We ran LDA on Ag2CoAl3 (space group P4/mmm) and found that its enthalpy of formation is -0.28 eV/atom.

When GePbTe3 (space group P-31m) is calculated with vdW-DF3-opt2, the enthalpy of formation is -0.13 eV/atom.

We ran PET-MAD-S 1.6 (machine-learned potential) on Pb2SeSnTe3Zn (space group Pm) and found that its enthalpy of formation is -0.44 eV/atom.

We ran r2SCAN+D3(BJ)+SOC on Y3PdCu2 (space group P4/mmm) and found that its enthalpy of formation is -0.44 eV/atom.

We ran rev-vdW-DF2 on S3SeSn2 (space group R-3m) and found that its enthalpy of formation is -0.48 eV/atom.

When AuMo7 (space group P4/mmm) is calculated with HSE06 (remark: doubtful: it includes the strain energy of another functional's geometry), the enthalpy of formation is 0.22 eV/atom.

When NY2 (space group I41/amd) is calculated with PET-OMat-S (machine-learned potential), the enthalpy of formation is -1.13 eV/atom.

When NaLa2TaS4O2 (space group P1) is calculated with vdW-DF2, the enthalpy of formation is -2.42 eV/atom.

We ran PET-OMAD-S+D3(BJ) (machine-learned potential) on GaHPRb (space group P63mc) and found that its enthalpy of formation is -0.41 eV/atom.

When GeI2 (space group R-3m) is calculated with r2SCAN+rVV10, the enthalpy of formation is -0.57 eV/atom. Experimentally, GeI2 (P-3m1) has a formation enthalpy of -77.83 kJ/mol (powder, 298 K, solution calorimetry).

We ran TM on Ag4Se5Te (space group I4/m) (remark: doubtful: it includes the strain energy of another functional's geometry) and found that its enthalpy of formation is -0.02 eV/atom.

When Ca4PdPtAu2P4 (space group Imm2) is calculated with HSE06, the enthalpy of formation is -1.06 eV/atom.

We ran HSE06 on BaGeSiSrZn2 (space group P3m1) and found that its enthalpy of formation is -0.49 eV/atom.

When Ga3Ge3SSb3Se2 (space group P31m) is calculated with vdW-DF3-opt2, the enthalpy of formation is -0.22 eV/atom.

When IrNi3 (space group Pm-3m) is calculated with r2SCAN, the enthalpy of formation is 0.08 eV/atom.

When AgAu2Sn (space group P4/mmm) is calculated with r2SCAN+rVV10, the enthalpy of formation is -0.05 eV/atom.

We ran revTPSS on SiTiY (space group P4/nmm) (remark: doubtful: it includes the strain energy of another functional's geometry) and found that its enthalpy of formation is -0.75 eV/atom.

When BrI2La (space group P21/m) is calculated with optB88-vdW (remark: doubtful: it includes the strain energy of another functional's geometry), the enthalpy of formation is -2.12 eV/atom.

We ran r2SCAN on Ag2GaGeSr (space group I4mm) and found that its enthalpy of formation is -0.36 eV/atom.

We ran PBEsol on A15 V3Pd (space group Pm-3n) and found that its enthalpy of formation is -0.16 eV/atom.

When Cl5Rb2STa (space group I4mm) is calculated with rSCAN (remark: doubtful: it includes the strain energy of another functional's geometry), the enthalpy of formation is -1.86 eV/atom.

When AlB6Ga2 (space group R-3m) is calculated with RPA@r2SCAN, the enthalpy of formation is 0.24 eV/atom.

We ran RPA@r2SCAN on AgPdSr (space group P-6m2) and found that its enthalpy of formation is -0.36 eV/atom.

When BaC4Mg3N8 (space group R-3m) is calculated with PET-OMAD-S (machine-learned potential), the enthalpy of formation is -0.64 eV/atom.

We ran SevenNet-0 (machine-learned potential) on Sc6TaNbO2 (space group Fm-3m) and found that its enthalpy of formation is -1.17 eV/atom.

We ran PBEsol on Cd2Pb4SeTe5 (space group P3m1) and found that its enthalpy of formation is -0.35 eV/atom.

When BaMg2O5Sr2 (space group C2/m) is calculated with HSE06, the enthalpy of formation is -2.49 eV/atom.

When Nb4B2SnSb (space group P-6m2) is calculated with SevenNet-l3i5 (machine-learned potential), the enthalpy of formation is -0.46 eV/atom.

We ran HSE06 on AlIn2Se2P2 (space group C2/m) and found that its enthalpy of formation is -0.23 eV/atom.

When MgGa2SeS2Te (space group P1) is calculated with PBEsol, the enthalpy of formation is -0.75 eV/atom.

When Ca4Ir2InGaN2 (space group I4/mmm) is calculated with rMS-RPBEl, the enthalpy of formation is -0.40 eV/atom.

We ran HSE06 on AlAs3GaIn2N (space group Pmm2) and found that its enthalpy of formation is -0.21 eV/atom.